Simulation summary

crystal	symmetry	system	method	remark	result	measured
ZrCoP	F-43m	-	WC	doubtful	effective mass of electrons 1.25 m0	-
CuSb2GaTe5	P3m1	ε_biax = +2.4% in the (0001) plane	optB88-vdW	-	density of states N(E) averaged over approximately EF ± 0.2 eV 0.328 states/eV per atom	-
w-BN	P63mc	-2.4% uniaxial strain along [1-100]	revPBE	-	hole effective mass (harmonic mean over directions) 0.688 m0; E(ε) − E(0) 10.13 meV per atom; uniaxial stress (+ tensile, − compressive) -22.68 GPa	-
stannite-type Cu2CdSnSe4	-	1 GPa	HSE	-	calculated bandgap energy 0.33 eV	Cu2CdSnSe4 (tetragonal, I-42m) at ambient pressure: band gap = 0.89 eV
Cr2HF	P-4m2	6 GPa	GGA-PBE	not the ground state	length of lattice vector a 2.669 Å; unit cell dimension c 5.326 Å; theoretical density 5.427 g cm⁻³; mean nearest-neighbour distance 1.784 Å; smallest first-neighbour distance of chromium 1.669 Å; longest center-to-vertex distance in the Cr coordination polyhedron 1.669 Å	-
GeSb2STe3	-	free-standing 2D crystal, uniaxially strained in-plane by +3%, normal to a shortest lattice vector	HSE03	doubtful	CBM depth below vacuum 4.95 eV	-
Li3Hg	Fm-3m	(110)-plane biaxial strain: +1.6%, cell clamped out of plane	MACE-MPA-0 (machine-learned potential)	-	E(ε) − E(0) 1.529 meV per atom; ⟨σ∥⟩ (tension positive) 0.840 GPa	-
InY2AlN4	P3m1	-	HSE06@PBE	-	calculated bandgap energy 2.09 eV	-
ThOSe	P4/nmm	-	GGA-PBEsol	-	calculated Eg (direct) 0.584 eV	band gap = 1.65 eV (single crystal, single-crystal optical absorption)
CoIrPt2CuAl5	Pm	-	GGA-PBEsol	-	average nearest-neighbor distance at the 8-coordinate Pt site 2.628 Å	-
Mg2OsH6	Fm-3m	-	optB88-vdW	-	frequency of the lowest Γ-point optical mode (negative values denote imaginary frequencies) -164.4 1/cm	-
Pb2MgSeTe2	P3m1	3 GPa	PET-OMAD-S (machine-learned potential)	-	cell volume per atom 27.4 Å^3/atom	-